DFT results

formula & symmetry & system & method & remark & result & measured \\
\hline
NdTlMo$_{2}$O$_{8}$ & P4/nnc & - & PBEsol & - & lattice constant a 6.250 Å; lattice constant c 9.500 Å & a = 6.3, c = 9.519 Å (single crystal, 295 K, single-crystal X-ray diffraction) \\
GaB3N4 & P-43m & - & RPA@r2SCAN & - & energy of mixing from GaN and BN in the F-43m structure 353.8 meV/atom & - \\
MnRuIr$_{4}$ & P2/m & - & PBEsol & - & mean distance from Ir to its 12 nearest neighbours 2.684 Å; mean distance from Ru to its 12 nearest neighbours 2.653 Å & - \\
(001) Cu$_{2}$HfS$_{2}$Se surface & C2/m & 13.3 Å film & r2SCAN+rVV10 & doubtful: it includes the strain energy of another functional's geometry & surface energy 0.57 J/m2 & - \\
ZrTiTa$_{2}$N$_{4}$ & Pmm2 & substitutional lead on the titanium site (Pb$_{Ti}$), 1 in 4 & r2SCAN & - & density of states within about 0.4 eV of the Fermi level 0.351 states/eV per atom & - \\
ScFeCo2Sb2 & Pmn21 & Pd substituting for Co (next to 1 Fe, 4 Sb and 3 Sc), 1 in 8 & r2SCAN & - & lattice constant a 4.237 Å; lattice constant b 8.339 Å; lattice constant c 5.988 Å; mean distance from the doped site to its 8 nearest neighbours 2.678 Å; change in volume per atom 2.118 % & - \\
LaTiPO & P4/nmm & As substituting for P, 1 in 8 & r2SCAN & - & density of states within about 0.4 eV of the Fermi level 0.461 states/eV per atom & - \\
Cs$_{4}$HClBr$_{2}$ & P2/m & neutral vacancy on the hydrogen sublattice (V$_{H}$), 32-atom cell & HSE06 & - & theoretical widest gap near the Fermi level 2.664 eV; theoretical gap between filled and empty levels 0.653 eV; net spin moment of the cell 1 μB; largest spin moment on one atom 0.024 μB & - \\
LaY$_{2}$In$_{6}$ & P6/mmm & neutral yttrium-on-indium antisite defect (Y$_{In}$), 27-atom cell, from the pure elements & PET-OMat-S (machine-learned potential) & - & defect formation energy 0.70 eV & - \\
CsC & Pnma & substitutional phosphorus on the carbon site (P$_{C}$) (6-fold site), 1 in 16 & AM05 & - & theoretical widest gap near the Fermi level 1.853 eV; theoretical gap between filled and empty levels 0.086 eV & - \\
Au4AlP10 & R3m & neutral Au vacancy (4-fold site), 30-atom cell, from the pure elements & r2SCAN & - & defect formation energy 1.36 eV & - \\
Rb$_{2}$CrF$_{6}$ & Fm$\bar{3}$m & - & optB88-vdW & - & density of states within about 0.4 eV of the Fermi level 0.464 states/eV per atom; spin polarisation near the Fermi level 100 %; largest spin moment on one atom 1.813 μB & - \\
Zr$_{6}$CoSn$_{2}$ & P$\bar{6}$2m & neutral vacancy on the zirconium sublattice (V$_{Zr}$) (14-fold site), 27-atom cell, from the pure elements & PET-OMat-S (machine-learned potential) & - & defect formation energy 2.76 eV & - \\
NbCr6Sn5Ge & P-6m2 & - & LDA & - & theoretical band gap 0.00 eV & - \\
MgAu$_{6}$Zn$_{5}$ & Immm & - & HSE06 & - & theoretical band gap 0.00 eV & - \\
TaSiC$_{2}$ & Cm & - & r2SCAN+SOC & - & density of states within about 0.4 eV of the Fermi level 0.279 states/eV per atom & - \\
(110) Rb$_{3}$BAs$_{2}$ surface & C2/c & 13.0 Å film & PBEsol+D3 & doubtful: it includes the strain energy of another functional's geometry & surface energy 0.35 J/m2 & - \\
ScPoBr & Pmmn & neutral polonium-on-bromine antisite defect (Po$_{Br}$), 24-atom cell, from the pure elements & PET-MAD-S 1.6+D3(BJ) (machine-learned potential) & - & defect formation energy 2.36 eV & - \\
Cs$_{2}$GeSe$_{4}$ & P$\bar{1}$ & neutral vacancy on the cesium sublattice (V$_{Cs}$) (site 2 of 2), 28-atom cell, from the pure elements & HSE06 & doubtful: it includes the strain energy of another functional's geometry & defect formation energy 3.94 eV & - \\
chalcopyrite CdGeP$_{2}$ & - & substitutional calcium on the cadmium site (Ca$_{Cd}$), 1 in 8 & PBEsol & doubtful: it includes the strain energy of another functional's geometry & substitution energy -1.05 eV & - \\
ZnAl$_{2}$SnN$_{4}$ & Pm & substitutional bismuth on the tin site (Bi$_{Sn}$), 1 in 4 & PBEsol & - & substitution energy 2.73 eV & - \\
GaAl$_{3}$AsSb$_{3}$ & P3m1 & - & MACE-MPA-0 (machine-learned potential) & without LO-TO splitting & top optical phonon 317 cm-1 & - \\
LiZnCl$_{3}$ & Cmc2$_{1}$ & two-dimensional (2D) nanosheet, 2 layers & HSE06+D3(BJ) & - & theoretical smallest direct gap 6.152 eV & - \\
Fe$_{3}$Pt$_{4}$PdNi$_{4}$ & Pm & neutral vacancy on the nickel sublattice (V$_{Ni}$) (next to 4 Fe, 4 Ni, 2 Pd and 2 Pt), 24-atom cell & WC & - & density of states within about 0.4 eV of the Fermi level 0.903 states/eV per atom; spin polarisation near the Fermi level -49.74 %; net spin moment of the cell 27.23 μB; largest spin moment on one atom 3.216 μB & - \\